Crystal; Symmetry; System; Method; Result; measured
Ba2LaSbO6; Fm-3m; -; SCAN+rVV10; volume 16.1 Å³ per atom; -
TaVNi2Al2; P-4m2; -; LDA; bulk modulus 173 GPa; -
Mg2VO3; C2/m, #12; -; HSE12; largest spin moment on one atom 2.373 μB; -
Sc3Bi2; R-3m, #166; -; HSE06; volume 27.0 Å³ per atom; -
SiTe2; Ibam; -; r2SCAN+rVV10; calculated smallest direct gap 0.436 eV; -
La3Hg2; I4/mmm, #139; -; r2SCAN; volume 30.7 Å³ per atom; -
AgAlGeS4; I-4, #82; -; SOGGA; hole mass (harmonic mean over directions) 1.206 m_e; -
AlHfBi; P4/nmm, #129; on the lattice of MgHfBi; HSE06; calculated band gap 0.00 eV; -
Zn3Ta2O8; Cmce; -; PET-OMAD-S (machine-learned potential); volume 12.1 Å³ per atom; Zn3Ta2O8 (C2/c): volume 12.26 Å³/atom (diffraction)
TaMo6; R-3m, #166; -; HSE06; density of states within about 0.2 eV of the Fermi level 0.349 states/eV per atom; -
Sc2SiGeO7; Cm, #8; -; r2SCAN; "lowest optical phonon at the zone centre (negative if imaginary) 106.4 cm⁻¹; mean electronic relative permittivity 3.448; long-wavelength refractive index (mean over directions) 1.857"; -
BaSrSc2Te6; Cm, #8; -; PBEsol; calculated band gap 1.10 eV; -